{"compound": "trigonal HfSn2S5Se", "space_group": "P3m1", "method": "HSE06@PBE", "theoretical largest gap near EF [eV]": 1.542, "theoretical energy separation between the highest filled and lowest empty states [eV]": 1.542}
{"compound": "α-germanium nitride", "method": "HSE03", "theoretical largest gap near EF [eV]": 3.489, "theoretical energy separation between the highest filled and lowest empty states [eV]": 3.489}
{"compound": "Cd2SSe", "space_group": "R3m", "system": "neutral Se vacancy, 28-atom cell", "method": "HSE06@PBE", "theoretical largest gap near EF [eV]": 1.909, "theoretical energy separation between the highest filled and lowest empty states [eV]": 1.909}
{"compound": "rhombohedral ordered Mg0.5Zn0.5O", "space_group": "R-3m", "system": "neutral interstitial F atom (F_i), supercell of 28 atoms", "expt.": "Mg0.5Zn0.5O (alloy, P63mc): band gap 4.5 eV (film)", "method": "HSE06@PBE", "theoretical largest gap near EF [eV]": 3.111, "theoretical energy separation between the highest filled and lowest empty states [eV]": 3.111, "total spin magnetic moment of the cell [μ_B]": 1, "maximum spin magnetic moment on a single atom [μ_B]": 0.306}
{"compound": "tetragonal sodium orthovanadate", "space_group": "I-42m", "system": "Ti at the vanadium position (Ti_V), 1 in every 4 substituted", "method": "r2SCANh", "theoretical largest gap near EF [eV]": 4.303, "theoretical energy separation between the highest filled and lowest empty states [eV]": 0.810, "total spin magnetic moment of the cell [μ_B]": 1, "maximum spin magnetic moment on a single atom [μ_B]": 0.238}
{"compound": "trigonal Sn2GeSeTe2", "space_group": "P3m1", "method": "DFT (LDA)", "theoretical largest gap near EF [eV]": 0.339, "theoretical energy separation between the highest filled and lowest empty states [eV]": 0.339}
{"compound": "monoclinic ordered In0.25Ga0.75N", "space_group": "Pm", "system": "Si at the Ga position (SiGa) (site 3 of 3), 16.7% Si-doped", "expt.": "In0.25Ga0.75N (alloy, P63mc): band gap 2.55 eV (film, 105 nm, 295 K, optical transmission)", "method": "WC", "theoretical largest gap near EF [eV]": 1.036, "theoretical energy separation between the highest filled and lowest empty states [eV]": 0.000}
{"compound": "trigonal ordered MgSe0.75Te0.25", "space_group": "P3m1", "system": "neutral Se-site vacancy (VSe) (site 2 of 3), supercell of 32 atoms", "method": "HSE06@PBE", "theoretical largest gap near EF [eV]": 1.857, "theoretical energy separation between the highest filled and lowest empty states [eV]": 1.857}
{"compound": "monoclinic GaB2N2As", "space_group": "Cm", "method": "DFT-PBE", "theoretical largest gap near EF [eV]": 0.248, "theoretical energy separation between the highest filled and lowest empty states [eV]": 0.248}
{"compound": "monoclinic GeSi2", "space_group": "Cm", "system": "P at the Si position (PSi) (site 5 of 8), 3.12% P-doped", "method": "DFT-r2SCAN", "theoretical largest gap near EF [eV]": 0.632, "theoretical energy separation between the highest filled and lowest empty states [eV]": 0.000}
{"compound": "triclinic In2Ga3AlAs6", "space_group": "P1", "method": "DFT-r2SCAN", "theoretical largest gap near EF [eV]": 0.686, "theoretical energy separation between the highest filled and lowest empty states [eV]": 0.686}
{"compound": "trigonal molybdenum sulfide selenide", "space_group": "P-3m1", "system": "Te at the Se position (TeSe) (site 2 of 2), 1 in every 12 substituted", "expt.": "MoSeS (P3m1): band gap 1.96 eV (film, 1 layer, 13 K, scanning tunnelling spectroscopy)", "method": "DFT-r2SCAN", "theoretical largest gap near EF [eV]": 0.576, "theoretical energy separation between the highest filled and lowest empty states [eV]": 0.576}
{"compound": "wurtzite ZnSe", "space_group": "P63mc", "system": "under +2% of biaxial strain in the (0001) plane", "expt.": "unstrained ZnSe (wurtzite, P63mc): band gap 2.8 eV (0 K, direct)", "method": "HSE06@PBE", "theoretical largest gap near EF [eV]": 2.117, "theoretical energy separation between the highest filled and lowest empty states [eV]": 2.117}
{"compound": "InGa3Se4", "space_group": "P3m1", "system": "Zn substituting for In, 1 in 4", "method": "HSE06+D3(BJ)", "theoretical largest gap near EF [eV]": 1.020, "theoretical energy separation between the highest filled and lowest empty states [eV]": 0.000}
{"compound": "HfO2", "space_group": "P42/nmc", "system": "Si substituting for Hf, under -3% of biaxial strain in the (001) plane, 1 in 8", "expt.": "undoped HfO2 (amorphous): band gap 5.7 eV (electron energy loss spectroscopy)", "method": "DFT-PBE", "theoretical largest gap near EF [eV]": 4.035, "theoretical energy separation between the highest filled and lowest empty states [eV]": 4.035}
{"compound": "rhombohedral zinc orthotellurate", "space_group": "R3", "method": "DFT-HSE06", "theoretical largest gap near EF [eV]": 3.250, "theoretical energy separation between the highest filled and lowest empty states [eV]": 3.250}